First-principles data

Formula; Symmetry; Method; Calculated E_gap [eV]; measured
PbSnO₃; R3̄c, no. 167; HSE06 hybrid DFT; 2.97; PbSnO3 (Fd-3m): band gap 2.8 eV (powder, UV-vis diffuse reflectance)